Computed values

ordered InP<sub>0.6</sub>Sb<sub>0.4</sub>(100) surface (Imm2, orthorhombic), film 6.5 angstroms in thickness; PBEsol+D3(BJ); electron affinity χ 4.37 eV
TaMoN<sub>2</sub> (Pmm2, orthorhombic), neutral Ta antisite on the Mo site, cell size N<sub>atoms</sub> = 32; revTPSS; mean density of states in a window of roughly ±0.4 eV centred on E<sub>F</sub> 0.372 states/eV per atom
MgSiO<sub>3</sub> (R32, rhombohedral); revPBE+D3; volume 8.9 Å³ per atom [measured: MgSiO3 (Pbca): volume 10.41 Å³/atom (diffraction)]
NiCuO4 (Imma), (110) surface, 6.0 Å film; DFT-r2SCAN; mean density of states in a window of roughly ±0.2 eV centred on E<sub>F</sub> 0.402 states/eV per atom; DOS spin polarization near E<sub>F</sub> -96.09 %; maximum atom-resolved spin moment 0.406 Bohr magnetons
KO<sub>3</sub>Br(11-20) surface (R3m, rhombohedral), film 18.1 angstroms in thickness; DFT-PBE; nearest-neighbor distance averaged over all atoms 1.910 Å; distance between the top and bottom atomic planes of the slab 16.92 Å; separation of the closest pair of atoms 1.679 Å
ordered InTe<sub>0.5</sub>Se<sub>0.5</sub> (R3m, rhombohedral), two-dimensional crystal, 2 layers thick; PBE+D3(BJ); nearest-neighbor distance averaged over all atoms 2.755 Å; out-of-plane distance between the outermost atoms 13.96 Å; avg. interlayer spacing 8.482 Å
ordered MgTe<sub>0.25</sub>S<sub>0.75</sub> (Pm-3m, cubic); DFT-PBEsol; polycrystalline P-wave velocity 6.169 km s⁻¹; polycrystalline shear wave velocity 3.670 km s⁻¹; θ<sub>D</sub> from the mean sound velocity 448.1 K
Sn<sub>6</sub>Ge<sub>5</sub>Si (P1, triclinic), neutral Ge vacancy (site 4 of 5), pure-element reservoirs, 24-atom supercell; rev-vdW-DF2 (remark: doubtful: it includes the strain energy of another functional's geometry); defect formation enthalpy ΔH<sub>f</sub> 1.98 eV
Ti<sub>2</sub>VCN<sub>2</sub>(10-10) surface (P-3m1, trigonal), film 10.4 angstroms in thickness; DFT-PBE (remark: doubtful); nearest-neighbor distance averaged over all atoms 1.999 Å; distance between the top and bottom atomic planes of the slab 9.230 Å; separation of the closest pair of atoms 1.826 Å
Na2Be2O3 (P21/c), (001) surface, 7.4 Å film; DFT-PBEsol; surface energy 0.84 J m⁻²
ZrMoN<sub>2</sub> (P-6m2, hexagonal); DFT (LDA); mean density of states in a window of roughly ±0.4 eV centred on E<sub>F</sub> 0.463 states/eV per atom
ordered BaSi<sub>0.5</sub>Ge<sub>1.5</sub> (C222<sub>1</sub>, orthorhombic); DFT-PBEsol; ρ 5.389 g/cm3; nearest-neighbor distance averaged over all atoms 2.738 Å; cell parameter a 6.650 Å; lattice parameter b 14.51 Å; c 6.651 Å; mean interatomic distance between germanium and its 3 nearest neighbouring atoms 2.592 Å
GaAlNAs (Pmm2, orthorhombic), C on the N site, substituted fraction x = 1/8; DFT-r2SCAN (remark: doubtful: the average over energy may be far from the value at the Fermi level itself, and can even change the other way); mean density of states in a window of roughly ±0.4 eV centred on E<sub>F</sub> 0.142 states/eV per atom
CoNi<sub>3</sub>Si<sub>8</sub> (Pm-3m, cubic), Au on the Ni site, substituted fraction x = 1/6; DFT-r2SCAN; mean density of states in a window of roughly ±0.4 eV centred on E<sub>F</sub> 0.222 states/eV per atom
C15 ZrV<sub>2</sub> (Fd-3m, cubic), Co on the vanadium site, substituted fraction x = 1/16; DFT-PBEsol; energy of substitution -1.54 eV
half-Heusler YNiBi (F-43m), Pb substituting for Bi, 1 in 8; revPBE (remark: doubtful: it includes the strain energy of another functional's geometry); energy of substitution 0.65 eV
Cr2O3 (R-3c); mBJ; maximum atom-resolved spin moment 2.723 Bohr magnetons [measured: ordered moment 2.76 μB (for Cr, extrapolated to 0 K)]
Zr<sub>2</sub>TiN<sub>3</sub> (P-3m1, trigonal), W on the Ti site, substituted fraction x = 1/4; DFT-PBEsol; mean density of states in a window of roughly ±0.4 eV centred on E<sub>F</sub> 0.370 states/eV per atom
TiCoNiSi<sub>6</sub>(100) surface (I4mm, tetragonal), film 3.7 angstroms in thickness; DFT-PBE (remark: doubtful); mean density of states in a window of roughly ±0.2 eV centred on E<sub>F</sub> 0.351 states/eV per atom
ZrTiSi2 (Pmn21), neutral Si vacancy (next to 2 Si, 4 Ti and 3 Zr), 32-atom cell, from the pure elements; DFT-PBEsol; defect formation enthalpy ΔH<sub>f</sub> 3.10 eV
Y<sub>2</sub>Hf<sub>2</sub>O<sub>7</sub> pyrochlore, In on the Hf site, substituted fraction x = 1/8; r²SCAN+rVV10; total spin magnetic moment of the cell 1 Bohr magnetons; maximum atom-resolved spin moment 0.120 Bohr magnetons
Zn<sub>2</sub>SiO<sub>4</sub> phase II(110) surface, film 12.4 angstroms in thickness; DFT-PBEsol; nearest-neighbor distance averaged over all atoms 1.716 Å; distance between the top and bottom atomic planes of the slab 12.04 Å; separation of the closest pair of atoms 1.596 Å
Sc<sub>2</sub>MnSe<sub>4</sub> (Fd-3m, cubic), neutral Sc vacancy, pure-element reservoirs, 28-atom supercell; MACE-MPA-0 (machine-learned potential); defect formation enthalpy ΔH<sub>f</sub> 5.65 eV
AgCuAl<sub>3</sub>(11-20) surface (P3m1, trigonal), film 8.4 angstroms in thickness; DFT-PBEsol; mean density of states in a window of roughly ±0.2 eV centred on E<sub>F</sub> 0.328 states/eV per atom
ordered Ga<sub>0.5</sub>Al<sub>0.5</sub>N(11-20) surface (P3m1, trigonal), film 6.3 angstroms in thickness; DFT (LDA); theoretical direct band gap 2.130 eV
Pt<sub>2</sub>Sn<sub>3</sub>(0001) surface (P6<sub>3</sub>/mmc, hexagonal), film 19.5 angstroms in thickness; DFT (LDA); electron work function 4.23 eV
BaAl2Te4 (I422), (100) surface, 12.7 Å film; PET-MAD-S 1.6+D3(BJ) (machine-learned potential); surface energy 0.30 J m⁻²
PtPdGe<sub>2</sub>(010) surface (Pmc2<sub>1</sub>, orthorhombic), film 6.1 angstroms in thickness; DFT-PBEsol; nearest-neighbor distance averaged over all atoms 2.447 Å; distance between the top and bottom atomic planes of the slab 4.720 Å; separation of the closest pair of atoms 2.408 Å
FeCoP (Pnma, orthorhombic); DFT-r2SCAN; mean density of states in a window of roughly ±0.4 eV centred on E<sub>F</sub> 0.395 states/eV per atom; DOS spin polarization near E<sub>F</sub> -29.12 %; maximum atom-resolved spin moment 2.048 Bohr magnetons
romarchite (SnO), two-dimensional crystal, 4 layers thick; rev-vdW-DF2; electron affinity χ 3.94 eV [measured: SnO (P4/nmm): electron affinity 3.8 eV (printed film about 4 nm thick, UPS)]
PbCdTe<sub>2</sub>(11-20) surface (R-3m, rhombohedral), film 11.2 angstroms in thickness; DFT-PBEsol; surface energy 0.40 J m⁻²
powellite (CaMoO<sub>4</sub>), (001) surface, film 8.5 angstroms in thickness; DFT-PBE; electron affinity χ 3.93 eV